First-principles data

- MnP-type PtGe (space group No. 62): PET-OMat-S (machine-learned potential) volume 16.8 Å³/atom [expt.: volume = 16.08 Å³/atom (diffraction)]